| crystal | space group | case | method | remark | result | experimental value |
|---|---|---|---|---|---|---|
| La2NiSb | Pnma | - | PET-OMat-S (machine-learned potential) | - | wavenumber of the lowest-lying optical phonon at the Brillouin zone centre (negative if imaginary) 46.91 cm⁻¹ | - |
| HfSnO4 | P-4m2, No. 115 | - | PBEsol | - | me* 0.29 m₀ | - |
| ilmenite ZnSnO3 | - | +1.5% shear strain between [11-20] and [0001] | PBEsol | - | median of the optical transition energies 7.974 eV; strain-induced change in total energy 0.223 meV atom⁻¹; shear stress σs 0.448 GPa | - |
| C28H26N4S4 | P-1, No. 2 | at 3 GPa | r²SCAN+D3(BJ) | - | mean atomic volume 9 Å³/atom | C28H26N4S4 (P-1) at ambient pressure: volume = 10.55 Å³/atom (133 K, diffraction) |
| Mg4Pt2PdAu | R-3m, No. 166 | - | r2SCAN | - | calculated density 10.26 g/cm^3; mean distance to the closest neighbouring atom 2.719 Å; lattice parameter along the a axis 4.489 Å; unit-cell edge length c 22.00 Å; mean Au-site bond distance (CN = 8) 2.767 Å | - |
| RbCoGaF6 | P-31c, No. 163 | - | PBEsol | - | mean atomic volume 16 Å³/atom | - |
| Sr3CuPtO6 | C2/c, No. 15 | - | PBEsol | - | lattice parameter along the a axis 9.322 Å; b 9.651 Å; unit-cell edge length c 6.645 Å; calculated density 6.862 g/cm^3; mean distance to the closest neighbouring atom 2.122 Å; lattice parameter β (conventional cell) 91.08 deg | a = 9.324, b = 9.729, c = 6.697 Å (293 K, neutron powder diffraction, on the paper's own axes) |
| In3GaP3Sb | Cm, No. 8 | +3% uniaxial strain along [010] | r2SCAN | - | strain-induced change in total energy 5.780 meV atom⁻¹; uniaxial tensile stress (negative in compression) 2.354 GPa | - |
| SnMgSe2 | Pmc2_1, No. 26 | - | LDA | - | calculated Eg^dir 1.846 eV | - |
| Zn8S3Se4Te | P4/mmm, No. 123 | - | PBEsol | - | E_f -0.4 eV per atom | - |
| InSe | C2/m, No. 12 | -1.5% biaxial strain in the (100) plane, other dimensions held | optPBE-vdW | - | me* 0.22 m₀ | unstrained InSe (phase not stated): electron mass = 0.143 m_e |
| Co3CuNi4 | Cm, No. 8 | -1.5% biaxial strain in the (001) plane | r2SCAN | - | largest Co–ligand distance in the first coordination shell 2.509 Å; strain along the (001) plane normal 1.039 % | - |
| BaS6 | C2/c, No. 15 | - | r2SCAN | - | hole effective mass (harmonic mean over directions) 0.793 m₀ | - |
| CaAgZnSi2 | F222, No. 22 | F222 order | PBEsol | - | N(E) within ~0.4 eV of EF 0.209 states/eV per atom; total-energy difference E − E(ordered I-4m2) -1.106 meV atom⁻¹ | - |
| ZnNi5 | Cmmm, No. 65 | +1.5% uniaxial strain along [100] | HSE06 | - | magnetic moment 0.6 μ_B/atom | - |
| W5Mo4 | I4/mmm, No. 139 | +1.5% uniaxial strain along [110] | r2SCAN | - | N(E) within ~0.2 eV of EF 0.457 states/eV per atom; strain-induced change in total energy 3.911 meV atom⁻¹; uniaxial tensile stress (negative in compression) 5.321 GPa | - |
| Zr3TiO8 | I-42m, No. 121 | +0.8% biaxial strain in the (001) plane | mBJ | doubtful | me* 3.02 m₀ | - |
| Mg3Hg2Se5 | I-4m2, No. 119 | +1.5% biaxial strain in the (001) plane, other dimensions held | LDA | - | hole effective mass (harmonic mean over directions) 0.275 m₀ | - |
| Fe5Co2Pt | R3m, No. 160 | - | MACE-MPA-0 (machine-learned potential) | - | B0 195 GPa | - |
| ZrMoN2 | P-6, No. 174 | - | TPSS | - | mean atomic volume 12 Å³/atom | - |
| Ti3Nb2C4 | C2/m, No. 12 | -1.2% biaxial strain in the (010) plane | r2SCAN | - | mean atomic volume 11 Å³/atom | - |
| chalcopyrite CdGeAs2 | - | at 0.5 GPa | r2SCAN | - | lattice parameter along the a axis 5.970 Å; unit-cell edge length c 11.27 Å; calculated density 5.537 g/cm^3; mean distance to the closest neighbouring atom 2.491 Å; min. Ge–1NN distance 2.441 Å; largest Ge–ligand distance in the first coordination shell 2.441 Å | CdGeAs2 (chalcopyrite, I-42d) at ambient pressure: a = 5.94 Å, density = 5.6 g/cm³ (298 K, crystalline) |
| CS14 | R-3m, No. 166 | at 2 GPa | HSE06+D3 | - | mean atomic volume 23 Å³/atom | CS14 (R-3m) at ambient pressure: volume = 25.30 Å³/atom (diffraction) |
| HgO | I4/mmm | - | LDA | - | E_f -0.4 eV per atom | HgO (montroydite (red, orthorhombic), Pnma): formation enthalpy = -90.83 kJ/mol (298.15 K) |
| C2I4O2Pt2 | C2/c, No. 15 | -0.8% biaxial strain in the (010) plane | rVV10 | doubtful | me* 1.39 m₀ | - |
| Ca3Ag2Sn2As4 | P-3m1, No. 164 | +1% biaxial strain in the (0001) plane, other dimensions held | r²SCAN+rVV10 | - | N(E) within ~0.4 eV of EF 0.132 states/eV per atom; strain-induced change in total energy 2.348 meV atom⁻¹; mean in-plane normal stress in the tension-positive convention 1.538 GPa | - |
| Zn2As2O7 | P-1, No. 2 | - | PBEsol | - | longitudinal sound speed in the polycrystalline material 5.687 km/s; isotropic aggregate VS 2.606 km/s; θD from elastic constants 381.7 K | - |
| Zr2S3Se | Fmm2, No. 42 | at 12 GPa | GFN1-xTB (tight binding) | - | mean atomic volume 17 Å³/atom | - |
| B1 YN | - | +0.8% biaxial strain in the (110) plane | PBEsol | doubtful: the gap is so narrow that the bands may be crossed or inverted | calculated Eg^dir 0.448 eV | unstrained YN (Fm-3m): smallest direct gap = 1.45 eV (powder, optical absorption edge) |
| NaGeSb | P6_3mc, No. 186 | - | PET-OMAD-S (machine-learned potential) | - | B0 28 GPa | - |
| LiCuAg3Zn4 | Imm2, No. 44 | - | r2SCAN | - | N(E) within ~0.2 eV of EF 0.256 states/eV per atom | - |
| Cd3Zn2Te5 | R3m, No. 160 | - | PBEsol | - | hole effective mass (harmonic mean over directions) 0.166 m₀ | - |